Fr2PdAs (Amm2) | PET-MAD-S 1.6 (machine-learned potential) | volume per atom 36.0 Å3/atom
Ba2ZnAl (R3m), (11-20) slab, 8.9-Å-thick slab | DFT-LDA | calculated E_gap 0.00 eV
Ru2RhCo4 (Cm) | DFT (PBEsol) | length of lattice vector a 4.467 angstrom | unit-cell edge length b 2.580 angstrom | c-axis lattice parameter 14.45 angstrom | calculated density 10.84 g/cm^3 | nearest-neighbor distance averaged over all atoms 2.482 angstrom | average distance d_avg from Rh to the 12 nearest atoms 2.603 angstrom
Pt3Te8 (R-3) | rVV10 | DOS near EF (about ±0.4 eV) 0.485 states/eV per atom
In3AlN2P2 (P3m1), neutral point defect V_P (next to 3 Al and 1 In), 32-atom cell, chemical potentials of the pure elements | TPSS (remark: doubtful: it includes the strain energy of another functional's geometry) | formation energy 3.32 eV
TiMoAl4 (Imma), (110) surface, 8.2 Å film | HSE06 hybrid DFT (remark: doubtful: it includes the strain energy of another functional's geometry) | surface energy per unit area 1.94 J/m²
NiAlCu3 (Cm) | r2SCAN meta-GGA | calculated E_gap 0.00 eV
CrAu2 (I4/mmm), neutral Au-on-Cr antisite, 24-atom cell, Au-rich | r2SCAN meta-GGA | formation energy 0.21 eV
Li2TeS3 (P21/c), (001) slab, 3.8-Å-thick slab | DFT (PBEsol) | calculated direct band gap 1.883 eV; vs experimental value: bulk Li2TeS3 (P21/c): band gap 1.95 eV (powder, diffuse reflectance)
Mg8Bi (I4/mmm), (100) slab, 4.9-Å-thick slab | r2SCAN+SOC (remark: doubtful) | DOS near EF (about ±0.2 eV) 0.632 states/eV per atom
zinc-blende HgSe (F-43m), Bi substituting for Hg, 1 in 16 | MS0 | calculated occupied-unoccupied gap 0.000 eV
La4Sn2O (I4/mmm) | HSE12s | calculated E_gap 0.00 eV